When Si2GeSn (Pmm2) is calculated with PBEsol, the calculated band gap Eg is 0.0 eV. When the orthorhombic BiSeI (010) surface (Pnma) (8.4 Å thick) is calculated with LDA, the calculated band gap Eg is 1.8 eV. Measurements on bulk BiSeI (SbSI type, Pnma) find a band gap of 1.32 eV. When the cubic InBi (110) surface (F-43m) (9.7 Å thick) is calculated with PW91, the calculated band gap Eg is 0.2 eV. When trigonal TlGaSeTe (P3m1) is calculated with LDA, the calculated band gap Eg is 0.0 eV. We ran HSE06 on the ilmenite MgSnO3 (11-20) surface (5.3 Å thick) and found that its calculated band gap Eg is 3.6 eV. In experiments on MgSnO3 (phase not stated), the optical gap is 3.38 eV (film, direct allowed, spray-deposited from 1:1 Mg:Sn solution, annealed at 500 C, Tauc plot). We ran HSE06@PBE on the trigonal BaCa2S3 (11-20) surface (P-3m1) (6.2 Å thick) and found that its calculated band gap Eg is 2.5 eV. We ran LDA on α-PbO2-type SnO2 (Pbcn) and found that its calculated band gap Eg is 1.1 eV. As measured, SnO2 (Pbcn) has a band gap of 3.74 eV (film, optical transmission). When orthorhombic CsI3 (Pnma) is calculated with HSE06@PBE, the calculated band gap Eg is 2.7 eV. Experimentally, it has a band gap of 1.79 eV (single crystal). When orthorhombic Ge2N2O (Cmc21) is calculated with PBE0@PBE, the calculated band gap Eg is 5.1 eV. We ran HSE06@PBE on the (010) surface of GeSiO4 (Cmmm) (9.2 Å film) and found that its calculated band gap Eg is 4.0 eV. When monoclinic Ag3AuHg4Te4I4 (Pm) is calculated with r²SCAN0, the calculated band gap Eg is 2.5 eV. We ran HSEsol on orthorhombic SrBiO2I (Cmcm) and found that its calculated band gap Eg is 3.8 eV. We ran LDA on the (001) surface of Ag4WO4 (I4/mmm) (9.7 Å film) and found that its calculated band gap Eg is 1.3 eV. We ran GLLB-SC on a sheet of ZrSSe (P3m1) (2 layers) and found that its calculated band gap Eg is 1.3 eV. When ZrSSe (P-3m1) is measured, the band gap is 1.46 eV (single crystal, n-type, approximate). We ran HSE03 on K2Na2PCl (Pmn21) and found that its calculated band gap Eg is 0.6 eV. We ran HSE03 on an atomically thin sheet of tetragonal SnPb3O4 (I4mm) (2 layers thick) and found that its calculated band gap Eg is 2.1 eV. We ran PBEsol on the (10-10) surface of wurtzite SiGe (P63mc) (10.3 Å film, hydrogen-capped) and found that its calculated band gap Eg is 0.8 eV. Experiment gives Si0.5Ge0.5 (alloy, amorphous) an optical gap of 1.45 eV (film, hydrogenated a-Si,Ge:H, about 50 at.% Ge, glow discharge, Tauc plot). We ran HSE06@PBE on tetragonal MgO (P42/mnm) and found that its calculated band gap Eg is 4.9 eV. Experimentally, MgO (Fm-3m) has a band gap of 7.7 eV (direct, optical). We ran HSE06+D3(BJ)-ATM on the rhombohedral MgZnSe2 (11-20) surface (R3m) (12.2 Å thick) and found that its calculated band gap Eg is 3.2 eV. When tetragonal Si3Ge (P-4m2) is calculated with r2SCAN, the calculated band gap Eg is 0.6 eV. When the (110) surface of ZnTe (F-43m) (8.7 Å film) is calculated with HSE06@PBE, the calculated band gap Eg is 2.5 eV. In the lab, bulk ZnTe (F-43m) shows a band gap of 2.26 eV (298 K). When the tetragonal ScPO4 (100) surface (I-4) (14.3 Å thick) is calculated with r2SCAN, the calculated band gap Eg is 3.3 eV. As measured, bulk ScPO4 (I41/amd) has an optical gap of 7.5 eV (powder, exciton peak in VUV luminescence excitation spectrum). When the NiAs-type TiS (10-10) surface (8.3 Å thick) is calculated with PBEsol, the calculated band gap Eg is 0.0 eV. When a (110) film of SrHg (about 8 Å thick, with Lu for the outermost Sr) is calculated with PBE, the calculated band gap Eg is 0.0 eV. We ran HSE06 on spinel CdCr2S4 (Fd-3m) and found that its calculated band gap Eg is 1.8 eV. As measured, CdCr2S4 (Fd-3m) has an optical gap of 1.57 eV (spinel, optical measurements). We ran PBEsol on the trigonal AgInSe2 (11-20) surface (P3m1) (8.6 Å thick) and found that its calculated band gap Eg is 0.8 eV. In the lab, bulk AgInSe2 (chalcopyrite, I-42d) shows a band gap of 1.2 eV (direct). We ran PBE+D3 on monoclinic BiSbSeTe2 (C2/m) (remark: doubtful: the gap is so narrow that the bands may be crossed or inverted) and found that its calculated band gap Eg is 0.0 eV. We ran HSE06@PBE on the (100) face of guanajuatite (Bi2Se3) (11.7 Å thick) and found that its calculated band gap Eg is 1.6 eV. When bulk Bi2Se3 (tetradymite, R-3m) is measured, the band gap is 0.27 eV (298 K). When monoclinic Bi2Sb2Se3Te3 (Pm) is calculated with revPBE+D3(BJ), the calculated band gap Eg is 0.2 eV. We ran r²SCAN+D4 on an atomically thin sheet of rhombohedral InGaS2 (R3m) (4 layers thick) and found that its calculated band gap Eg is 1.2 eV. When monoclinic GeSi2N4 (P21/m) is calculated with HSE06, the calculated band gap Eg is 5.3 eV. We ran rSCAN on rhombohedral AlBN2 (R3m) and found that its calculated band gap Eg is 3.8 eV.